DFT results

| compound | symmetry | case | theory | result | observed |
|---|---|---|---|---|---|
| trigonal NbTi₂S₆ | P3̄m1 | P = 3 GPa | rev-vdW-DF2 | theoretical E_gap 0.0 eV | - |
| cubic platinum | Im3̄m | - | GFN1-xTB (tight binding) | volume per atom 17 A^3/atom | Pt (Fm-3m): volume 15.08 Å³/atom (diffraction) |